First-principles data

Task: estimate the hybrid DFT (HSE06) result for Hf2Ni4ZnIn (P-3m1, No. 164) (remark: doubtful: it includes the strain energy of another functional's geometry).
Answer: energy of formation -0.39 eV per atom

Task: estimate the PET-OMat-S (machine-learned potential) result for Cu3AgSb4 (Cm).
Answer: energy of formation 0.13 eV per atom

Task: estimate the r2SCAN+D3(BJ)-ATM result for an isolated sheet of HfZrS2Se2 (P21/m, No. 11) (layer count 1).
Answer: energy of formation -1.66 eV per atom

Q: What does PET-OMAD-S (machine-learned potential) give for Ti6Ga2As (P-62m)?
A: The energy of formation is -0.58 eV per atom.

Task: estimate the hybrid DFT (HSE06) result for PtAg3 (P-6m2, No. 187) (remark: doubtful: it includes the strain energy of another functional's geometry).
Answer: energy of formation -0.03 eV per atom

Task: estimate the DFT (r2SCAN) result for Cu2CdSiSSe3 (Cm, No. 8).
Answer: energy of formation -0.52 eV per atom

Q: What does DFT (r2SCAN) give for Co4Zn (I4/m)?
A: The energy of formation is 0.02 eV per atom.

Task: estimate the DFT (r2SCAN) result for MnCo3Al2 (P4/mmm).
Answer: energy of formation -0.41 eV per atom

Task: estimate the DFT (r2SCAN) result for NaAcPb2Se2S2 (Imm2, No. 44).
Answer: energy of formation -1.36 eV per atom

Q: What does PET-MAD-S 1.6 (machine-learned potential) give for Pb7GaSn (P312, No. 149)?
A: The energy of formation is 0.08 eV per atom.

Q: What does mBEEF give for Ti2VSn (P4/mmm) (remark: doubtful: it includes the strain energy of another functional's geometry)?
A: The energy of formation is -0.27 eV per atom.

Q: What does r2SCAN+rVV10 give for VPt3 (P21/m, No. 11)?
A: The energy of formation is -0.50 eV per atom.
Experiment gives VPt3 (I4/mmm) a formation enthalpy of -110 kJ/mol (direct synthesis calorimetry at 1473 K).

Task: estimate the SevenNet-l3i5 (machine-learned potential) result for Cs2AgRhF6 (Fm-3m, No. 225).
Answer: energy of formation -2.05 eV per atom

Task: estimate the SG4 result for Pt3S2Se2Te2 (Cm, No. 8) (remark: doubtful: it includes the strain energy of another functional's geometry).
Answer: energy of formation -0.37 eV per atom

Task: estimate the DFT-PBEsol result for V4AlC2P (P-6m2, No. 187).
Answer: energy of formation -0.70 eV per atom

Task: estimate the MS2 result for BaPdSe2 (Cmcm, No. 63) (remark: doubtful: it includes the strain energy of another functional's geometry).
Answer: energy of formation -1.25 eV per atom

Q: What does DFT (r2SCAN) give for TiV2C2 (R-3m)?
A: The energy of formation is -0.79 eV per atom.

Task: estimate the optPBE-vdW result for Ni9Ag2AuC3 (P-3m1, No. 164).
Answer: energy of formation 0.10 eV per atom

Q: What does vdW-DF3-opt1 give for La4CuZn (P4/mmm, No. 123) (remark: doubtful: it includes the strain energy of another functional's geometry)?
A: The energy of formation is -0.11 eV per atom.

Q: What does r2SCAN+rVV10 give for W2O3I2Br2 (P1, No. 1)?
A: The energy of formation is -1.42 eV per atom.

Task: estimate the DFT (r2SCAN) result for Pb3SnS4 (P21/m, No. 11).
Answer: energy of formation -0.62 eV per atom

Q: What does DFT-PBEsol give for Ti6In2O (P-3m1, No. 164)?
A: The energy of formation is -0.81 eV per atom.

Q: What does DFT-PBEsol give for BaRh2Zn (R-3m)?
A: The energy of formation is -0.25 eV per atom.

Task: estimate the DFT (r2SCAN) result for LaRu2Ge2 (I4/mmm, No. 139).
Answer: energy of formation -0.74 eV per atom

Q: What does DFT-PBEsol give for Sc2Zr3Zn2 (R3m, No. 160)?
A: The energy of formation is -0.17 eV per atom.

Q: What does r2SCAN+D3(BJ)-ATM give for Hf4C2SbAs (P-6m2) (remark: doubtful: it includes the strain energy of another functional's geometry)?
A: The energy of formation is -1.02 eV per atom.

Task: estimate the DFT (r2SCAN) result for Ag8Si3GeS12 (P1).
Answer: energy of formation -0.43 eV per atom

Q: What does DFT (LDA) give for NiIn3 (P42/mnm, No. 136) (remark: doubtful: it includes the strain energy of another functional's geometry)?
A: The energy of formation is -0.02 eV per atom.

Q: What does BEEF-vdW give for FeCo4 (P-3m1, No. 164) (remark: doubtful: it includes the strain energy of another functional's geometry)?
A: The energy of formation is 0.06 eV per atom.

Task: estimate the DFT (r2SCAN) result for Zr2Rh2Au (P4/mbm, No. 127).
Answer: energy of formation -0.77 eV per atom

Task: estimate the DFT (r2SCAN) result for Ag8Al (I4/mmm, No. 139).
Answer: energy of formation -0.02 eV per atom

Q: What does r2SCAN+rVV10 give for LaCuNiGe2 (P4/nmm, No. 129)?
A: The energy of formation is -0.68 eV per atom.